Computed values

Compound & Symmetry & System & observed & Theory & Average volume per atom [Å³/atom] \\
\hline
cristobalite-like boron orthophosphate & - & - & volume 10.38 Å³/atom (diffraction) & PET-OMat-S (machine-learned potential) & 11.0 \\
ZrHgN$_2$ & R$\bar{3}$m, #166 & - & - & WC & 13.2 \\
GaAlNP & P3m1 & -0.8% biaxial strain in the (0001) plane & - & PBE+D3(BJ) & 15.1 \\
Sc2Ge2Te5 & P-3m1 & -1% uniaxial strain along [1-100] & - & rev-vdW-DF2 & 28.4 \\